| Crystal | Space group | Case | Method | Remark | net magnetic moment μ [μB/atom] | expt. |
|---|---|---|---|---|---|---|
| Mn₃Au₄In | I4/mmm, no. 139 | - | mBEEF | not the ground state | 1.6 | - |
| Ti₂Cr₂CN₃ | Cmm2, no. 35 | - | r2SCAN meta-GGA | - | 0.0 | - |
| Rh₄NiCu | P3m1, no. 156 | - | SCAN | doubtful: the cell isn't fully relaxed | 0.3 | - |
| CaCoF5 | C2/m | -3% biaxial strain in the (001) plane | r2SCAN meta-GGA | - | 0.0 | - |
| Cu2Co2TeO6 | C2/m | - | r2SCAN+rVV10 | - | 0.5 | - |
| MnV₂O₂F₈ | C2/m, no. 12 | P = 1 GPa | mBEEF | - | 0.4 | - |
| Co₇Pt | Fm3̄m, no. 225 | (001)-plane biaxial strain: +3%, cell clamped out of plane | rMGGAC | doubtful: the cells may be in different spin or electronic states, so their differences needn't come from the stated change | 1.7 | - |
| Fe₂AgGa₃ | P4/mmm, no. 123 | - | HSE06 hybrid DFT | doubtful: it relaxed to a cell whose proportions differ from the given one's by over 8% | 0.8 | - |
| Fe₃Al | Fm3̄m, no. 225 | -1.2% [111] uniaxial strain | PBEsol+SOC | - | 1.4 | unstrained Fe3Al (Fm-3m): saturation moment per atom = 1.3 μB |
| BaSrCrSnO₆ | F4̄3m, no. 216 | (001) in-plane biaxial strain of +3% | LAK | - | 0.2 | - |
| Li₂Ni₂TeO₆ | C2/m, no. 12 | - | HSE06 hybrid DFT | not the ground state | 0.4 | - |
| HfFe₂Al | Fm3̄m, no. 225 | under uniaxial strain of +2% in the [110] direction, other dimensions fixed | r2SCAN meta-GGA | - | 0.8 | - |
| Fe₂CoNiGe₈ | Immm, no. 71 | - | OFR2 | - | 0.1 | - |
| CoNiCu | P3m1, no. 156 | - | DFT-LDA | - | 0.7 | - |
| Mn₅In | Cmmm, no. 65 | - | GGA-PBEsol | - | 0.5 | - |
| W₂Ru₇Co₃ | Pm, no. 6 | - | HSE06 hybrid DFT | doubtful: the cells may be in different spin or electronic states, so their differences needn't come from the stated change | 0.5 | - |
| Fe₅Co₆Ga | Cmmm, no. 65 | strained +0.75% in shear between [001] and [010] | HSE06 hybrid DFT | - | 2.1 | - |
| MnAl | Pm3̄m, no. 221 | +1.5% [111] uniaxial strain | WC | - | 0.9 | - |
| OsS₂I₁₂ | C2/m, no. 12 | - | rVV10 | - | 0.1 | - |
| HfCrRuAl | F-43m | spins up-up-down-down | MN12-SX | - | 0.0 | - |
| Eu₂PBr | R3̄m, no. 166 | - | BEEF-vdW | - | 3.5 | - |
| Co2PtNi3 | P3m1 | -2.4% biaxial strain in the (0001) plane | r2SCAN meta-GGA | - | 1.0 | - |
| Sr2CuN2O8 | C2/m | - | r2SCAN meta-GGA | doubtful: two programs disagree under PBEsol | 0.1 | - |
| Fe9Co2Ni | P4/mmm | - | PBEsol+SOC | - | 2.3 | - |
| TiNiCo₂ | P4/mmm, no. 123 | P = 2.5 GPa | WC | - | 0.4 | - |
| EuCu₂Ga₂ | P4/nmm, no. 129 | - | PBEsol+U | - | 1.4 | - |
| CrPt₇ | I4/mmm, no. 139 | -1.5% [001] uniaxial strain | N12 | doubtful | 0.3 | - |
| Mn₆CoNi | P6̄m2, no. 187 | - | v2-sregTM | doubtful | 0.1 | - |
| NiCo₂Ir₂ZnGa₂ | P4mm, no. 99 | - | optB88-vdW | - | 0.3 | - |
| rutile MnO₂ | - | (001) in-plane biaxial strain of +1.5% | TASK | - | 0.0 | - |
| IrNi₃Ag₄ | R3m, no. 160 | - | GGA-PBEsol | - | 0.2 | - |
| cubic LaMn₇O₁₂ | - | P = 8 GPa | N12 | - | 1.3 | LaMn7O12 (C2/m): net moment = 0.2 μB/atom (a remanent moment, at a low temperature, by magnetisation measurements, on a polycrystal) |